With DFT (PBE), we obtain for CCr2Fe2 (space group P4/mmm) (+2% uniaxial deformation along [001]) (remark: doubtful) a unit-cell parameter a of 3.671 Å, a cell length c of 3.912 Å, a crystallographic density D_x of 7.172 g/cm3, an avg. NN distance r_NN of 2.012 Å, a minimum first-shell coordination distance d_min of Cr of 1.956 Å and a longest center-to-vertex distance in the Cr coordination polyhedron of 2.682 Å.
With DFT (PBE), we obtain for CGeSe4 (space group Cc) a unit-cell parameter a of 13.13 Å, a unit-cell parameter b of 9.079 Å, a cell length c of 5.859 Å, a crystallographic density D_x of 4.047 g/cm3, an avg. NN distance r_NN of 2.124 Å and an interaxial angle β in the conventional cell of 109.7 °.
With DFT (PBE), we obtain for HfO6TiZr (space group P3m1) a unit-cell parameter a of 3.566 Å, a cell length c of 8.590 Å, a crystallographic density D_x of 7.261 g/cm3 and an avg. NN distance r_NN of 2.126 Å.
Calculations on AlInSe3 (space group R-3c) (at 2 GPa) with DFT (PBE) yield a unit-cell parameter a of 6.745 Å, a cell length c of 17.36 Å, a crystallographic density D_x of 5.516 g/cm3, an avg. NN distance r_NN of 2.558 Å, a minimum first-shell coordination distance d_min of Al of 2.552 Å and a longest center-to-vertex distance in the Al coordination polyhedron of 2.552 Å.
Calculations on AsPTa2 (space group Imm2) ((001) biaxial strain, ε = +0.5%) with DFT (PBE) yield a unit-cell parameter a of 3.396 Å, a unit-cell parameter b of 3.437 Å, a cell length c of 11.54 Å, a crystallographic density D_x of 11.53 g/cm3, an avg. NN distance r_NN of 2.565 Å and a minimum first-shell coordination distance d_min of P of 2.533 Å.
Calculations on CCl2P2Sr2 (space group C2/m) ((001) biaxial strain, ε = -3%) with DFT (PBE) yield a unit-cell parameter a of 8.496 Å, a unit-cell parameter b of 5.065 Å, a cell length c of 9.081 Å, a crystallographic density D_x of 2.817 g/cm3, an avg. NN distance r_NN of 2.391 Å and a minimum first-shell coordination distance d_min of P of 1.643 Å.
Measurements on Cr2MgO4 (I41/amd) find a = 5.896, c = 8.321 Å (10 K, high-resolution neutron powder diffraction). Measurements on Cr2MgO4 (spinel, Fd-3m) find a density of 4.4 g/cm³. With DFT (PBEsol), we obtain for Cr2MgO4 (space group I4_1/amd) a unit-cell parameter a of 5.927 Å, a cell length c of 8.106 Å, a crystallographic density D_x of 4.486 g/cm3 and an avg. NN distance r_NN of 1.965 Å.
With DFT (r2SCAN), we obtain for MgHfHg6 (space group P-6m2) (-2.25% uniaxial strain along [0001]) a unit-cell parameter a of 6.491 Å, a cell length c of 4.700 Å, a crystallographic density D_x of 13.62 g/cm3, an avg. NN distance r_NN of 2.976 Å, a minimum first-shell coordination distance d_min of Hg of 2.972 Å and a longest center-to-vertex distance in the Hg coordination polyhedron of 3.340 Å.